DFT results

ordered Sc0.5Al0.5N [R3m], uniaxial strain ε = +1.6% along [1-100] / LDA (remark: doubtful) / electron band mass 1.60 m_0
ThCr2Si2-type BaPd2As2 [I4/mmm] / r2SCAN / N(E) within ~0.2 eV of EF 0.414 states/eV per atom / direction-averaged ωp 4.872 eV / basal-plane Drude plasma energy ħω_p 4.398 eV / free-carrier plasma energy in the c direction 5.702 eV / product of resistivity and electron mean free path, averaged over directions 14.29 10⁻¹⁶ Ω m² / basal-plane resistivity scaling figure of merit (ρ0λ) 16.84 10⁻¹⁶ Ω m²
L12 TiPd3 [Pm-3m] / PBEsol / bulk modulus 208 GPa
antifluorite Li2S, (111) in-plane biaxial strain of -1.2% / PBE / harmonic mean of the directional hole effective masses 0.719 m_0
fcc Ag / PBEsol / atomic volume 16.6 Å³ per atom [experimental value: volume = 17.06 Å³/atom (diffraction)]
β1-NiZn / PBE / atomic volume 12.1 Å³ per atom [experimental value: volume = 12.19 Å³/atom (diffraction)]
NaZn3 [Pm-3m] / PET-OMAD-S (machine-learned potential) / frequency of the lowest Γ-point optical mode (negative values denote imaginary frequencies) 67.80 1/cm
ordered Mg0.75Zn0.25O [I4/mmm], (001) in-plane biaxial strain of +3.6% / PBEsol / bulk modulus 133 GPa
D022 TiAl3 [I4/mmm], +2% uniaxial strain along [110], other dimensions held / PBEsol / ρ(300 K) 11.1 μΩ cm [experimental value: TiAl3 (I4/mmm): resistivity = 20 μΩ cm (film, approximate value)]
zinc-blende BeSe [F-43m], uniaxial strain ε = +0.75% along [111] / PBEsol / frequency of the lowest Γ-point optical mode (negative values denote imaginary frequencies) 501.4 1/cm / κl,avg (300 K) 107.4 W/(m K) / phonon thermal conductivity perpendicular to the c-axis at 300 K 107.7 W/(m K) / lattice thermal conductivity in the c direction at 300 K 106.8 W/(m K) / orientation-averaged phonon thermal conductivity at 300 K for isotopically pure material 260.6 W/(m K)
TaMo3 [P4/mmm] / PBE (remark: doubtful) / N(E) within ~0.2 eV of EF 0.524 states/eV per atom
PtCu2Al [P-3m1] / PBEsol / E_f -0.15 eV atom⁻¹